Simulation summary

Formula  Symmetry  System  Functional  Result  expt.
α-Li3AlH6  -  -  r²SCAN  κ_L along the highest-κ direction at 300 K (r2SCAN, BTE) 6.92 W/(m·K)  -
Ba2Sc2O5  Ima2  temperature: 300  r²SCAN  κ_L along the highest-κ direction at 300 K (r2SCAN, BTE) 3.85 W/(m·K); mean κ_lat at 300 K with no phonon–isotope scattering (r2SCAN phonon BTE) 3.21 W/(m·K); four-phonon scattering fraction for heat-carrying modes at 300 K from the Boltzmann transport equation with r2SCAN 9.0 %; Λ_50 at 300 K (phonon BTE, r2SCAN) 47.2 nm; lattice thermal conductivity along the a axis at 300 K from the Boltzmann transport equation with r2SCAN 2.70 W/(m·K); lattice contribution to the thermal conductivity along b at 300 K (Boltzmann transport, r2SCAN meta-GGA) 3.06 W/(m·K)  -
MgAl10O16  R3m  -  r²SCAN  κ_L along the highest-κ direction at 300 K (r2SCAN, BTE) 26.04 W/(m·K)  -
MgCdSe2  Pna21  temperature: 300  r²SCAN+rVV10  κ_L along the highest-κ direction at 300 K (r2SCAN, BTE) 4.63 W/(m·K); mean κ_lat at 300 K with no phonon–isotope scattering (r2SCAN phonon BTE) 4.29 W/(m·K); four-phonon scattering fraction for heat-carrying modes at 300 K from the Boltzmann transport equation with r2SCAN 18.7 %; Λ_50 at 300 K (phonon BTE, r2SCAN) 106.8 nm; lattice thermal conductivity along the a axis at 300 K from the Boltzmann transport equation with r2SCAN 3.86 W/(m·K); lattice contribution to the thermal conductivity along b at 300 K (Boltzmann transport, r2SCAN meta-GGA) 4.08 W/(m·K)  -
MgGeTeO6  P-31c  -  r²SCAN  κ_L along the highest-κ direction at 300 K (r2SCAN, BTE) 14.61 W/(m·K); increase in κ_L from natural abundance to isotopically pure at 300 K in r2SCAN 3.41 %  -
In7Te10  R32  -  r²SCAN  κ_L along the highest-κ direction at 300 K (r2SCAN, BTE) 0.87 W/(m·K)  -
Mg2GeO4  Fd-3m  -  r²SCAN  κ_L along the highest-κ direction at 300 K (r2SCAN, BTE) 34.19 W/(m·K)  -
ordered Ta0.5Nb0.5O2  I41md  temperature: 300, grain: 20  r²SCAN  κ_L along the highest-κ direction at 300 K (r2SCAN, BTE) 3.03 W/(m·K); mean κ_lat at 300 K with no phonon–isotope scattering (r2SCAN phonon BTE) 2.69 W/(m·K); four-phonon scattering fraction for heat-carrying modes at 300 K from the Boltzmann transport equation with r2SCAN 10.2 %; Λ_50 at 300 K (phonon BTE, r2SCAN) 6.7 nm; lattice thermal conductivity along the a axis at 300 K from the Boltzmann transport equation with r2SCAN 2.52 W/(m·K); lattice contribution to the thermal conductivity along b at 300 K (Boltzmann transport, r2SCAN meta-GGA) 2.52 W/(m·K)  -
CuBe2GaS4  I-42m  -  r²SCAN  κ_L along the highest-κ direction at 300 K (r2SCAN, BTE) 21.41 W/(m·K)  -
ordered In0.2Ga0.8Sb  Imm2  -  r²SCAN+rVV10  κ_L along the highest-κ direction at 300 K (r2SCAN, BTE) 17.94 W/(m·K)  -
Mg3(BO3)2  Pnnm  -  r²SCAN  κ_L along the highest-κ direction at 300 K (r2SCAN, BTE) 13.63 W/(m·K)  -
CuAlTe2  I-42d  -  r²SCAN  κ_L along the highest-κ direction at 300 K (r2SCAN, BTE) 9.84 W/(m·K)  -
MgCd2S3  Cmc21  -  r²SCAN  κ_L along the highest-κ direction at 300 K (r2SCAN, BTE) 7.42 W/(m·K)  -
ordered Mg0.2Zn0.8Te  I-4  temperature: 300  r²SCAN+rVV10  κ_L along the highest-κ direction at 300 K (r2SCAN, BTE) 14.57 W/(m·K); mean κ_lat at 300 K with no phonon–isotope scattering (r2SCAN phonon BTE) 14.68 W/(m·K); four-phonon scattering fraction for heat-carrying modes at 300 K from the Boltzmann transport equation with r2SCAN 20.2 %; Λ_50 at 300 K (phonon BTE, r2SCAN) 478.7 nm; lattice thermal conductivity along the a axis at 300 K from the Boltzmann transport equation with r2SCAN 14.57 W/(m·K); lattice contribution to the thermal conductivity along b at 300 K (Boltzmann transport, r2SCAN meta-GGA) 14.57 W/(m·K)  -
Cd2B2O5  P-1  -  r²SCAN  κ_L along the highest-κ direction at 300 K (r2SCAN, BTE) 3.06 W/(m·K)  -
chalcopyrite ZnSiAs2  -  -  r²SCAN  κ_L along the highest-κ direction at 300 K (r2SCAN, BTE) 22.66 W/(m·K)  -
CuPt-ordered In0.5Ga0.5P  R3m  -  r²SCAN  κ_L along the highest-κ direction at 300 K (r2SCAN, BTE) 45.66 W/(m·K); increase in κ_L from natural abundance to isotopically pure at 300 K in r2SCAN 2.7 %  -
Mg3Nb6O11  P-3m1  -  r²SCAN  κ_L along the highest-κ direction at 300 K (r2SCAN, BTE) 19.30 W/(m·K); increase in κ_L from natural abundance to isotopically pure at 300 K in r2SCAN 1.2 %  -
AgZn2BO4  I-42m  -  r²SCAN  κ_L along the highest-κ direction at 300 K (r2SCAN, BTE) 7.25 W/(m·K)  -
NaAl5Ti2O12  Pbam  -  r²SCAN  κ_L along the highest-κ direction at 300 K (r2SCAN, BTE) 16.87 W/(m·K)  -
SnSi2O6  C2/c  -  r²SCAN  κ_L along the highest-κ direction at 300 K (r2SCAN, BTE) 16.37 W/(m·K)  -
Mg4CdSe5  Cmc21  temperature: 300  r²SCAN  κ_L along the highest-κ direction at 300 K (r2SCAN, BTE) 7.91 W/(m·K); mean κ_lat at 300 K with no phonon–isotope scattering (r2SCAN phonon BTE) 6.41 W/(m·K); four-phonon scattering fraction for heat-carrying modes at 300 K from the Boltzmann transport equation with r2SCAN 14.9 %; Λ_50 at 300 K (phonon BTE, r2SCAN) 110.6 nm; lattice thermal conductivity along the a axis at 300 K from the Boltzmann transport equation with r2SCAN 4.89 W/(m·K); lattice contribution to the thermal conductivity along b at 300 K (Boltzmann transport, r2SCAN meta-GGA) 5.71 W/(m·K)  -
PbNd3O6  R-3  -  r²SCAN  κ_L along the highest-κ direction at 300 K (r2SCAN, BTE) 4.33 W/(m·K)  -
ordered MgSnAs1.5P0.5  C2  -  r²SCAN  κ_L along the highest-κ direction at 300 K (r2SCAN, BTE) 14.13 W/(m·K)  -
GaAl2N3  Cm  -  r²SCAN  κ_L along the highest-κ direction at 300 K (r2SCAN, BTE) 155.99 W/(m·K)  -
Zn3BeTe4  P-43m  -  r²SCAN+rVV10  κ_L along the highest-κ direction at 300 K (r2SCAN, BTE) 16.45 W/(m·K)  -
ordered Mg0.4Zn0.6Se0.2S0.8  I-4m2  -  r²SCAN  κ_L along the highest-κ direction at 300 K (r2SCAN, BTE) 15.81 W/(m·K)  -
geikielite (MgTiO3)  R-3  -  r²SCAN+rVV10  κ_L along the highest-κ direction at 300 K (r2SCAN, BTE) 13.37 W/(m·K)  -
GeS2  I-42d  -  r²SCAN  κ_L along the highest-κ direction at 300 K (r2SCAN, BTE) 8.99 W/(m·K)  -
ZnIn2GeN4  Pmn21  temperature: 300  r²SCAN  κ_L along the highest-κ direction at 300 K (r2SCAN, BTE) 36.38 W/(m·K); mean κ_lat at 300 K with no phonon–isotope scattering (r2SCAN phonon BTE) 34.30 W/(m·K); four-phonon scattering fraction for heat-carrying modes at 300 K from the Boltzmann transport equation with r2SCAN 3.8 %; Λ_50 at 300 K (phonon BTE, r2SCAN) 283.8 nm; lattice thermal conductivity along the a axis at 300 K from the Boltzmann transport equation with r2SCAN 31.33 W/(m·K); lattice contribution to the thermal conductivity along b at 300 K (Boltzmann transport, r2SCAN meta-GGA) 31.99 W/(m·K)  -
La3GaO6  Cmc21  -  r²SCAN  κ_L along the highest-κ direction at 300 K (r2SCAN, BTE) 4.17 W/(m·K)  -
MgZn2Se3  Imm2  temperature: 300  r²SCAN  κ_L along the highest-κ direction at 300 K (r2SCAN, BTE) 14.59 W/(m·K); mean κ_lat at 300 K with no phonon–isotope scattering (r2SCAN phonon BTE) 14.22 W/(m·K); four-phonon scattering fraction for heat-carrying modes at 300 K from the Boltzmann transport equation with r2SCAN 14.1 %; Λ_50 at 300 K (phonon BTE, r2SCAN) 148.1 nm; lattice thermal conductivity along the a axis at 300 K from the Boltzmann transport equation with r2SCAN 13.15 W/(m·K); lattice contribution to the thermal conductivity along b at 300 K (Boltzmann transport, r2SCAN meta-GGA) 14.59 W/(m·K)  MgZn2Se3 (alloy, P63mc): thermal conductivity = 2.287 W/(m K) (295 K, photopyroelectric calorimetry)